First-principles data

liberite (Li2BeSiO4) by HSE06 → volume 8.8 Å3/atom [measured: volume = 8.88 Å³/atom (diffraction)]
K2Ga4O7 (P-31m) by r²SCAN+rVV10 → volume 11.8 Å3/atom
La5O2NS4 (C2/m) by HSE06 → volume 22.0 Å3/atom
HgCr2S4 (Fd-3m) by r2SCAN → volume 19.5 Å3/atom
V13Cr3 (Amm2) by r2SCAN → volume 12.8 Å3/atom
Pd5B (P21/c) by r2SCAN → volume 13.8 Å3/atom
Cs2NaGaP2 (Ibam) by r2SCAN → volume 29.5 Å3/atom
MgZn3O4 (Cm) by r²SCAN+rVV10 → volume 11.7 Å3/atom